* HgI (I4/mmm), (001) in-plane biaxial strain of -3%: DD-r2SCANH calculated band gap Eg 2.24 eV [experiment: HgI (I4/mmm): band gap 2.37 eV (at 300 K, by optical absorption, on a single crystal)]
* Ba3SrZn3Br14 (P31m): r²SCAN calculated band gap Eg 3.40 eV
* KLaSn2O6 (P4/mmm): SCAN me* 0.23 m_0
* ordered GaSb0.6As0.4 (C2): HSEsol strong-absorption onset (α = 10 μm⁻¹) 2.022 eV, 589 nm reflectivity 43.36 %, n(589 nm) 4.759, extinction coefficient at 589 nm 0.665, n(193 nm) 1.067, extinction coefficient at 193 nm 2.663
* Sr2Ru4CuSb3 (P-4m2): PBEsol+DMFT largest persistent d-electron local moment in the paramagnet 0.230 μB, largest equal-time local magnetic moment of any d shell 1.435 μB, ratio of the quasiparticle effective mass to the band mass 1.224
* CaCoZn3 (Pm-3m), under 15 GPa: MACE-MPA-0 (machine-learned potential) mean atomic volume 16.6 Å^3/atom
* BTe (Fmm2), +3.38% shear strain between [010] and [100]: TASK calculated band gap Eg 1.96 eV
* MoRu (P-3m1): SevenNet-l3i5 (machine-learned potential) mean atomic volume 15.2 Å^3/atom
* Ba2SnTe3 (C2/c): PBEsol mean atomic volume 39.1 Å^3/atom
* Pb3S2Te (P-3m1), P3m1-ordered, unlike-pair fraction 33%: TPSS (remark: doubtful: it includes the strain energy of another functional's geometry) enthalpy of formation -0.49 eV atom⁻¹
* ScTiFe2C (P4/mmm), in the unit cell of ScMnFe2C: PBEsol (remark: doubtful) mean density of states in a window of roughly ±0.2 eV centred on EF 0.887 states/eV per atom, maximum local spin moment 0.000 μB
* Cd3Sn3Se4Te2 (C2/m): PET-OMAD-S (machine-learned potential) lowest q = 0 optical phonon frequency ν_opt (minus sign if imaginary) -26.97 cm-1
* Bi2Te3O10 (C2/c), (001) in-plane biaxial strain of -1.5%: r²SCAN directional harmonic mean hole mass ⟨1/mh*⟩⁻¹ 1.616 m_0, E_strained − E_unstrained 1.921 meV atom⁻¹, average of the two in-plane principal stresses (tension taken as positive) -1.001 GPa
* CaMgPd2Si2 (P-3m1), ε_[11-20] = +0.5%, uniaxial: SCAN+rVV10 mean density of states in a window of roughly ±0.2 eV centred on EF 0.379 states/eV per atom
* Ta3WS6 (R3): r2SCAN+rVV10 mean density of states in a window of roughly ±0.2 eV centred on EF 0.549 states/eV per atom
* SeO2 (Pmc21): HSE06+D3 maximum first-shell bond length around oxygen 1.791 Å
* Fe5Sn7 (I4mm): r²SCAN mean density of states in a window of roughly ±0.4 eV centred on EF 0.519 states/eV per atom, spin polarization near the Fermi level -18.83 %, maximum local spin moment 2.664 μB
* MgBeZn2Te4 (P3m1): PBEsol+D3(BJ) directional harmonic mean hole mass ⟨1/mh*⟩⁻¹ 0.313 m_0
* Fe2Pt7 (P-31m): PBEsol magnetic moment 0.93 μB per atom
* Sr2ZrSnO6 (Fm-3m): HSE06 (remark: doubtful: it includes the strain energy of another functional's geometry) enthalpy of formation -2.83 eV atom⁻¹
* ReMn2Ga (Fm-3m): r²SCAN density ρ 12.43 g cm⁻³, mean nearest-neighbour (NN) spacing 2.513 Å, lattice parameter a 5.804 Å, average distance from the Re site to its 8 nearest neighbors 2.513 Å
* RuInO4 (P21/c): mTASK mean density of states in a window of roughly ±0.4 eV centred on EF 0.138 states/eV per atom, spin polarization near the Fermi level 76.49 %, maximum local spin moment 2.184 μB
* Mg6ZnGa2 (P-62m): HSE06 mean density of states in a window of roughly ±0.2 eV centred on EF 0.401 states/eV per atom
* La2SbSe (Imma): mTASK calculated band gap Eg 0.00 eV